{"compound": "TaNbO4", "space_group": "Cmmm", "system": "at 3 GPa", "method": "PBE", "volume [Å³/atom]": 12.0}
{"compound": "In2AlGaSb4", "space_group": "Pm", "method": "PBE", "volume [Å³/atom]": 33.2}
{"compound": "SnSi5C6", "space_group": "P3m1", "method": "MACE-MPA-0 (machine-learned potential)", "volume [Å³/atom]": 11.4}
{"compound": "h-WO3", "space_group": "P6/mmm", "experimental value": "volume = 14.99 Å³/atom (diffraction)", "method": "WC", "volume [Å³/atom]": 15.0}
{"compound": "Sc2O3", "space_group": "C2/m", "experimental value": "Sc2O3 (Ia-3): volume = 11.92 Å³/atom (diffraction)", "method": "r2SCAN", "volume [Å³/atom]": 12.0}
{"compound": "BiOBr", "space_group": "Pnma", "system": "+2.25% isotropic strain within the (001) plane", "experimental value": "unstrained BiOBr (P4/nmm): volume = 20.64 Å³/atom (diffraction)", "method": "PBEsol", "volume [Å³/atom]": 22.1}
{"compound": "Cr2CoSr2O6", "space_group": "I4/mmm", "method": "PBE+U", "volume [Å³/atom]": 12.9}
{"compound": "GeHfO4", "space_group": "P63mc", "experimental value": "GeHfO4 (I41/a): volume = 10.34 Å³/atom (diffraction)", "method": "PBEsol", "volume [Å³/atom]": 25.3}
{"compound": "Ba2Sb2O5", "space_group": "P21/c", "method": "PBE", "volume [Å³/atom]": 18.5}
{"compound": "PbCdS2", "space_group": "R-3m", "method": "PBE", "volume [Å³/atom]": 23.8}
{"compound": "ordered WS1.5Se0.5", "space_group": "P-6m2", "system": "ordered, space group P-6m2, 15% unlike pairs", "method": "GFN1-xTB (tight binding)", "remark": "doubtful: it relaxed to a cell whose proportions differ from the given one's by over 8%", "volume [Å³/atom]": 17.4}
{"compound": "Ge2BiSbTe5", "space_group": "R3m", "method": "r2SCAN+rVV10", "volume [Å³/atom]": 31.1}
{"compound": "FeCo", "space_group": "R-3m", "experimental value": "FeCo (Pm-3m): volume = 11.66 Å³/atom (diffraction)", "method": "PBEsol", "volume [Å³/atom]": 10.8}
{"compound": "Ba4SrO5", "space_group": "I4/mmm", "method": "PBE", "volume [Å³/atom]": 21.3}
{"compound": "Ag3Ca3AsP2", "space_group": "P-62m", "system": "ordered, space group P-62m, 67% unlike pairs", "method": "PBEsol", "volume [Å³/atom]": 19.6}
{"compound": "Ga3Al3P4As2", "space_group": "Pmm2", "system": "-1% uniaxial strain along [010]", "method": "PBEsol", "volume [Å³/atom]": 21.2}
{"compound": "VTiN2", "space_group": "Pmm2", "system": "+2% isotropic strain within the (010) plane", "method": "r2SCAN", "volume [Å³/atom]": 9.4}
{"compound": "Ta2Al3C4", "space_group": "P63/mmc", "system": "-2% biaxial strain in the (11-20) plane", "method": "MACE-MPA-0 (machine-learned potential)", "volume [Å³/atom]": 11.0}
{"compound": "AlB3N3Sb", "space_group": "Pmm2", "method": "PBE+D3(BJ)", "volume [Å³/atom]": 18.1}
{"compound": "V3PbGe4", "space_group": "Amm2", "method": "PBE", "volume [Å³/atom]": 17.7}
{"compound": "Cd2FeRuO6", "space_group": "Cmcm", "method": "PBE+U", "volume [Å³/atom]": 17.6}
{"compound": "ordered Zr0.25Ti0.75N", "space_group": "C2/m", "method": "MACE-MPA-0 (machine-learned potential)", "volume [Å³/atom]": 10.3}
{"compound": "Ta3ZrSi4", "space_group": "Pmm2", "system": "4.5 GPa", "method": "PBEsol", "volume [Å³/atom]": 15.5}
{"compound": "diamond-cubic Ge", "space_group": "Fd-3m", "experimental value": "volume = 22.63 Å³/atom (298 K, diffraction)", "method": "PW91", "volume [Å³/atom]": 24.1}
{"compound": "InGaAsSb", "space_group": "R3m", "method": "PBEsol", "volume [Å³/atom]": 28.4}
{"compound": "InGaPSb", "space_group": "Pmm2", "method": "CHGNet 0.3.0 (machine-learned potential)", "remark": "doubtful: it relaxed to a cell whose proportions differ from the given one's by over 8%", "volume [Å³/atom]": 27.4}
{"compound": "FeInO3", "space_group": "R-3", "experimental value": "FeInO3 (P63/mmc): volume = 11.67 Å³/atom (296 K, diffraction)", "method": "PBE", "volume [Å³/atom]": 11.7}
{"compound": "Sb2Te3", "space_group": "C2/m", "experimental value": "Sb2Te3 (R-3m): volume = 31.97 Å³/atom (302 K, diffraction)", "method": "rev-vdW-DF2", "volume [Å³/atom]": 32.4}
{"compound": "RhSr2O2S2", "space_group": "I4/mmm", "method": "PBE", "volume [Å³/atom]": 18.1}
{"compound": "Ru5CoLu2B4", "space_group": "Cmmm", "system": "+2% isotropic strain within the (010) plane", "method": "AM05", "volume [Å³/atom]": 12.6}
{"compound": "SnTiCa2O6", "space_group": "P4/mmm", "system": "12 GPa", "method": "r2SCAN", "volume [Å³/atom]": 11.6}
{"compound": "B3 ZnO", "experimental value": "ZnO (P63mc): volume = 11.90 Å³/atom (298 K, diffraction)", "method": "SevenNet-0+D3(BJ) (machine-learned potential)", "volume [Å³/atom]": 12.1}